SrMgNiH4 (P213): calculated and measured properties

Volume. Calculations give 11.6 Å³/atom with r2SCAN meta-GGA and 11.45 Å³/atom with r²SCAN+rVV10. In the lab it is 11.71 Å³/atom (diffraction).